TaRuIrAl in #47 by DFT (PBEsol) → V/N 15 A^3/atom
CdMnSe2 in Pmm2 by DFT (PBEsol) (remark: not the ground state) → GH 13.82 GPa, aggregate Young's modulus Y (VRH) 38.23 GPa, maximum atom-resolved spin moment 4.354 μB, νH 0.383, polycrystalline longitudinal sound velocity 3.767 km s⁻¹, transverse elastic wave velocity in the polycrystal 1.639 km s⁻¹
ScRuCo2C in #123, -1% isotropic strain within the (001) plane by DFT (PBEsol) → DOS near EF (about ±0.2 eV) 0.443 states/eV per atom, spin polarization near the Fermi level -25.86 %, maximum atom-resolved spin moment 0.492 μB, strain-induced change in total energy 3.784 meV/atom, half-trace of the in-plane stress tensor (compression negative) -5.290 GPa
RhAl in P4/mmm by DFT (PBEsol) → ΔEf -1.1 eV/atom; vs lab value: RhAl (Pm-3m): formation enthalpy -212.7 kJ/mol (powder, direct synthesis calorimetry)
Na2AcYSe4 in P2/m by DFT (r2SCAN) → a 7.390 Å, lattice parameter b 4.318 Å, c-axis length 7.503 Å, mass per unit volume 4.995 g/cc, average distance from each atom to its closest neighbor 2.975 Å, lattice angle β of the conventional cell 109.8 °
2H-CuAlO2 in P63/mmc, -2.4% biaxial strain in the (11-20) plane by M11-L → calculated lowest direct bandgap 3.221 eV
ScAgZnAl in #216 by DFT (PBEsol) → elastic stiffness c44 62.26 GPa, Drude ħω_p (rms average over x, y and z) 5.546 eV, ρ0λ averaged over transport directions 12.76 10⁻¹⁶ Ω m², νH 0.334, polycrystalline longitudinal sound velocity 4.957 km s⁻¹, transverse elastic wave velocity in the polycrystal 2.477 km s⁻¹
Sr2Ir3Au in #166 by DFT (PBEsol) → mass per unit volume 13.68 g/cc, average distance from each atom to its closest neighbor 2.873 Å, a 5.422 Å, c-axis length 13.57 Å, mean bond length between the Au site and its 6 nearest neighbours 2.750 Å
KLi2VO4 in #121 by hybrid DFT (HSE06) → calculated bandgap energy 5.5 eV
CaZnIn in #12 by r²SCAN+SOC → ΔEf -0.5 eV/atom
MoSiGe in #153, +1.5% isotropic strain within the (0001) plane by PET-MAD-S 1.6 (machine-learned potential) → strain-induced change in total energy 6.063 meV/atom, half-trace of the in-plane stress tensor (compression negative) 4.416 GPa
2H-SiC in #186, sheared by +3% between the [1-100] and [11-20] axes by rev-vdW-DF2 → calculated lowest direct bandgap 3.856 eV; vs lab value: unstrained SiC (3C, F-43m): smallest direct gap 6.0 eV (298 K)